PbCdSTe in R3m, no. 160, at 1 GPa / M06-2X / calculated direct band gap: 3.486 eV
HgMg3Se3Te in P3m1, no. 156 / PBEsol+SOC / calculated direct band gap: 0.177 eV
C8H6S2 in P2_1/c, no. 14 / SCC-DFTB+LJ (tight binding) / calculated direct band gap: 2.733 eV
Mg2Ti2Ir2InAl in P-4m2, no. 115, under biaxial strain of -1% in the (001) plane / DFT (PBEsol) / calculated direct band gap: 0.926 eV
α-GeTe, shear strain of +3% between the [1-100] and [11-20] directions / MS2 / calculated direct band gap: 0.710 eV
MgZn5Se2Te4 in P3m1, no. 156, [1-100] axis strained uniaxially by +0.75% / DFT-LDA / calculated direct band gap: 0.522 eV
lead niobium iridium oxide (Pb2NbIrO6) in Fm-3m, no. 225, lattice fixed to that of Ba2NbIrO6 / HSE06 hybrid DFT / calculated direct band gap: 2.121 eV
Ga2Al3PAs4 in Imm2, on the lattice of In2Al3PAs4 / evGW0@PBEsol / calculated direct band gap: 1.634 eV
B6NP5 in Pmm2, +3% biaxial strain in the (001) plane, other dimensions held / r2SCAN meta-GGA / calculated direct band gap: 1.151 eV
K2SI3Br3 in Fmm2, no. 42, under biaxial strain of +1.6% in the (001) plane / HSE06 hybrid DFT / calculated direct band gap: 1.863 eV
Mg4SSe2Te in I-42m, no. 121 / DFT (PBEsol) / calculated direct band gap: 2.372 eV
Ca3La3As2PS3 in Cm, no. 8 / ωB97X / calculated direct band gap: 6.005 eV
Al5N3PAs in Imm2, no. 44 / HSE06 hybrid DFT / calculated direct band gap: 0.989 eV
strontium copper oxide (SrCu2O2) in I4_1/amd, no. 141, under biaxial strain of +2% in the (100) plane / HSE06 hybrid DFT / calculated direct band gap: 3.227 eV / reciprocal of the direction-averaged inverse hole effective mass: 0.874 mₑ / strain energy Es: 5.627 meV per atom / avg. in-plane stress (+ = tension): 3.018 GPa [observed: SrCu2O2 (I41/amd): optical gap = 3.34 eV (at an unstated temperature, by spectroscopic ellipsometry, on a polycrystal)]
C10H15N3O8 in P1, no. 1 / HSE06+D3 / calculated direct band gap: 5.929 eV
BaSr2AlO4F in I4/mcm, no. 140, under biaxial strain of -2.4% in the (110) plane / DD-PBE0 / calculated direct band gap: 7.438 eV
Sb2O3 in Pccn, no. 56, [001] axis strained uniaxially by -0.75% / DFT (PBEsol) / calculated direct band gap: 1.833 eV [observed: unstrained Sb2O3 (orthorhombic, Pccn): optical gap = 3.3 eV]
VS2H in R3m, no. 160, lattice fixed to that of TaS2H / rMS-RPBEl / calculated direct band gap: 1.208 eV
Mg2CdS2Te in Cmc2_1, no. 36, under biaxial strain of +3% in the (001) plane / r2SCANh / calculated direct band gap: 3.124 eV
Sn3HfSSe7 in Cm, no. 8, [010] axis strained uniaxially by +1% / HISS / calculated direct band gap: 1.196 eV
lithium silver gold arsenide (Li2AgAuAs4) in P1, no. 1, lattice fixed to that of Li2AgAuP4 / HSE06 hybrid DFT / calculated direct band gap: 0.761 eV
strontium calcium oxide (Sr3CaO4) in Pm-3m, no. 221 / PBEsol+SOC / calculated direct band gap: 3.159 eV
lithium silver gold bromide (Li8AgAuBr6) in Immm, no. 71 / DFT (PBEsol) / calculated direct band gap: 0.867 eV
NiGeO2 in P1, no. 1, at 4 GPa / TASK / calculated direct band gap: 0.280 eV
GeS2 in I-42d, no. 122, uniaxial ε_[001] = +3%, ε⊥ = 0 / RS-DDH / calculated direct band gap: 4.146 eV
Al8P7As in Fmm2, on the lattice of Ga8P7As / SCAN0 / calculated direct band gap: 3.082 eV
C8H4I2O2 in C2/c, no. 15 / HSE06+D3(BJ) / calculated direct band gap: 4.374 eV
Ga2Al2B3As7 in R3m / r2SCAN meta-GGA / calculated direct band gap: 0.389 eV
ScBN2 in P3m1, no. 156 / evGW0@r2SCAN / calculated direct band gap: 3.282 eV
P4SO7 in P-1, no. 2 / r2SCAN+D4 / calculated direct band gap: 4.663 eV
rubidium rhodium sulfide (RbRhS2) in R-3m, no. 166 / DSH / calculated direct band gap: 2.718 eV
CsClF2 in P6_3/mmc, no. 194 / SOGGA11-X / calculated direct band gap: 8.012 eV